| Compound | Space group | System | Method | Result | experiment |
|---|---|---|---|---|---|
| UWB4 | #65 | - | PBEsol | ΔEf -0.52 eV atom⁻¹ | - |
| Mn4Pt2CuAg | C222 | +1% biaxial strain in the (001) plane | PBEsol | maximum first-shell Ag–neighbour separation r_max 2.740 Å; strain along the (001) plane normal -0.539 % | - |
| Re3Ge | Pm-3n | - | vdW-DF | electronic density of states near the Fermi level (within about 0.2 eV) 1.041 states/eV per atom | - |
| Ga3BAs4 | #156 | - | MACE-MPA-0 (machine-learned potential) | mean atomic volume 21.4 Å^3/atom | - |
| HfZr2Ru4Ge4 | #71 | - | PBEsol | ΔEf -0.60 eV atom⁻¹ | - |
| La4NiPt3Sn2 | Cm | +2% biaxial strain in the (010) plane | r2SCAN+rVV10 | electronic density of states near the Fermi level (within about 0.2 eV) 0.606 states/eV per atom | - |
| B6NP5 | #25 | - | r2SCAN | cell length a 3.119 Å; cell parameter along the b axis 9.352 Å; c 4.382 Å; ρ 3.037 g cm⁻³; mean nearest-neighbor separation 1.836 Å | - |
| In3Ga3P2As4 | #156 | ε_biax = +0.8% in the (11-20) plane | r2SCAN | cell length a 4.121 Å; c 20.49 Å; ρ 5.075 g cm⁻³; mean nearest-neighbor separation 2.489 Å; shortest Ga–neighbor distance in the first coordination shell 2.381 Å; maximum first-shell Ga–neighbour separation r_max 2.514 Å | - |
| HfTiCoIn | P4mm | - | r2SCAN | electronic density of states near the Fermi level (within about 0.2 eV) 0.824 states/eV per atom; average Fermi velocity 2.576 10⁵ m/s; spin polarization near EF 8.93 %; largest on-site spin moment 1.266 μ_B | - |
| Sr3HfSnO7 | #107 | - | MACE-MPA-0+D3(BJ) (machine-learned potential) | K0 138 GPa | - |
| triclinic Mg2V2O7 | - | ε_biax = -1.5% in the (001) plane | r2SCAN | computed E_gap 3.13 eV | - |
| BaSrCuP2 | #36 | ε_biax = -1% in the (001) plane | r2SCAN | cell length a 4.099 Å; cell parameter along the b axis 17.46 Å; c 7.539 Å; ρ 4.314 g cm⁻³; mean nearest-neighbor separation 2.630 Å; shortest Sr–neighbor distance in the first coordination shell 3.074 Å | - |
| KMoBr6 | #166 | - | PBEsol | mean atomic volume 30.7 Å^3/atom | - |
| Ba3ZnAlSn2 | #44 | - | BEEF-vdW | computed E_gap 0.00 eV | - |
| W17O47 | #10 | - | MACE-MPA-0 (machine-learned potential) | mean atomic volume 14.4 Å^3/atom | volume = 13.41 Å³/atom (diffraction) |
| BaZn2 | #74 | - | HSE06 | electronic density of states near the Fermi level (within about 0.4 eV) 0.601 states/eV per atom; G_Hill 7.33 GPa; aggregate Young's modulus Y (VRH) 20.18 GPa; Poisson's ratio νH in the Hill approximation 0.376; isotropic aggregate VP 2.589 km/s; transverse sound velocity vt of the polycrystalline aggregate 1.155 km/s | - |